Calculated properties

compound & symmetry & case & functional & remark & result & experiment \\
\hline
ScTe3 & P2_1/m, no. 11 & - & DFT (LDA) & doubtful & density of states within about 0.4 eV of the Fermi energy 0.280 states/eV per atom & - \\
chalcopyrite zinc germanium arsenide & - & Si_As center, 1/16 substitution & DFT-HSE06 & - & theoretical largest energy gap near the Fermi level 0.912 eV; theoretical energy gap between occupied and unoccupied states 0.000 eV & undoped ZnGeAs2 (I-42d): band gap 1.15 eV \\
Cd2Si2SbAs3 & C2 & - & DFT-HSE06 & - & bulk modulus B_0 64 GPa & - \\
GaAl2P2As & I-4m2 & - & DFT (LDA) & - & ΔE_f -0.48 eV atom⁻¹ & - \\
PdTi4 & I4/mmm, no. 139 & - & r2SCAN+SOC & - & volume 16.5 Å3/atom & - \\
chalcopyrite copper gallium selenide (110) surface & - & slab thickness = 7.9 Å & DFT-r2SCAN & - & ionization potential (IP) 5.29 eV & - \\
HgCu2SiO4 & Pmn2_1, no. 31 & - & r2SCAN50 & - & theoretical band gap 2.95 eV & - \\
ordered Hf0.5Ti0.5NbO4 & Pm, no. 6 & Se_O center (site 1 of 8), 1/16 substitution & mBEEF & doubtful: it includes the strain energy of another functional's geometry & ΔE_sub 3.37 eV & - \\
Ag2Cu2Pd & Amm2 & - & SevenNet-0 (machine-learned potential) & - & volume 15.0 Å3/atom & - \\
Pd8In & - & (110) film, about 12 Å thick ({100} on the underlying cubic axes), with Pt for the outermost Pd & optB88-vdW & - & theoretical band gap 0.00 eV & - \\
RuRh2Pd & R-3m & - & MACE-MPA-0 (machine-learned potential) & without LO-TO splitting & highest phonon wavenumber at q = 0 (without LO–TO splitting) 216 cm^-1 & - \\
InSc4S2 & Cmcm, no. 63 & V_In[0] center, 28-atom host supercell & DFT-r2SCAN & - & avg. 1NN radial relaxation around the defect (+ outward, − inward) -0.175 Å; largest displacement magnitude among host-lattice atoms 0.356 Å & - \\